First-principles data

Al [Pm-3n] by PET-MAD-S 1.6 (machine-learned potential) => mean atomic volume 16.3 Å³ per atom; vs measured: Al (Fm-3m): volume = 16.41 Å³/atom (diffraction)
C10H6N4O4 [Fmmm], external pressure of 0.5 GPa by HSE06+D3(BJ) => mean atomic volume 9.4 Å³ per atom; vs measured: C10H6N4O4 (Fmmm) at ambient pressure: volume = 9.86 Å³/atom (293 K, diffraction)